DFT results

WRu₃ (space group P6₃/mmc, #194), dilute-limit Cu incorporation by r2SCAN → solution energy of Cu relative to its pure element 0.33 eV, enthalpy of solution of Cu at saturation 0.33 eV, volume change per Cu solute atom -1.6 Å³, enthalpy of solution at saturation relative to that from the pure element 0.00 eV
Fe₅As₂Te₂ (space group C2/m, #12) by r2SCAN → G 31 GPa, E-modulus 79 GPa
SF₆ (space group P3̄m1, #164), (022̄1) face by r²SCAN+rVV10 → surface energy γ 0.12 J/m2
Cr3C2 (space group Pnma) by r2SCAN → G 166 GPa, E-modulus 401 GPa; vs measured: shear modulus = 182 GPa (polycrystal, ultrasonic interferometry), Young's modulus = 370 GPa (orthorhombic)
β-In₂Se₃ (space group R3̄m, #166) by r²SCAN+rVV10 → incompressibility 37 GPa; vs measured: In2Se3 (beta' (monoclinic, layered), C2/m): bulk modulus = 41.7 GPa (powder, synchrotron XRD in diamond anvil cell)
Zr₂Si₂AsS (space group P4/nmm, #129) by r2SCAN → formation energy from the elements -1.10 eV/atom
BiCuO2 (space group P21/m) by r²SCAN+U → total magnetic moment per atom 0.00 Bohr magnetons per atom
Cs2NaCaH5 (space group I4mm) by r²SCAN+rVV10 → total magnetic moment per atom 0.00 Bohr magnetons per atom